Calculations on the (010) face of hafnium germanate (HfGeO4) (space group Cmmm, orthorhombic) (film 10.0 angstroms in thickness) with HSE06@PBE yield a calculated bandgap of 2.55 eV.
Experimentally, HfO2 (phase not stated) has a band gap of 5.8 eV. Calculations on rutile HfO2 (space group P42/mnm) with HSE03 yield a calculated bandgap of 5.26 eV.
With DFT-PBEsol, we obtain for La2B4O8BrCl (space group P1) a calculated bandgap of 4.14 eV.
In the lab, bulk AlP (F-43m) shows a band gap of 2.43 eV. Calculations on wurtzite aluminium phosphide(11-20) surface (film 15.5 angstroms in thickness) with DFT-PBE yield a calculated bandgap of 1.90 eV.
In experiments on bulk GeCrTe3 (R-3), the band gap is 0.6 eV (indirect, approximate). With DFT-PBEsol, we obtain for a 2D sheet of GeCrTe3 (space group R-3, rhombohedral) (N = 2 layers) a calculated bandgap of 0.20 eV.
Measurements on La2O3 (P-3m1) find a band gap of 5.5 eV (optical edge). Calculations on A-type lanthana with DFT-PBE yield a calculated bandgap of 3.83 eV.
In experiments on bulk AlAs (F-43m), the band gap is 2.16 eV (298 K). With HSE03, we obtain for wurtzite aluminum arsenide(10-10) surface (film 17.4 angstroms in thickness) a calculated bandgap of 2.03 eV.
With rev-vdW-DF2, we obtain for BiSnSbTe4 (space group R3m, rhombohedral) a calculated bandgap of 0.21 eV.